DFT results

compound & space group & method & result & lab value \\
\hline
Ni3(O2)4 & R-3, #148 & r²SCAN & elastic shear modulus 82 GPa; Young's modulus E 207 GPa & - \\
Na2MnSe2 & Ibam, #72 & r²SCAN & largest local moment 4.10 μB; μ_0M_s 0.00 T; energy gain of the FM state over the most stable alternative spin configuration -228 meV per magnetic atom & - \\
LaLuO3 & Pnma & HSE & computed direct gap Eg^dir 6.37 eV; computed band gap in the presence of spin-orbit coupling 6.33 eV & optical gap 5.6 eV (at an unstated temperature, on a single crystal), optical gap 5.6 eV (perovskite) \\
Sr2Rh4SnSb3 & P-4m2 & r²SCAN & computed Eg 0.0 eV & - \\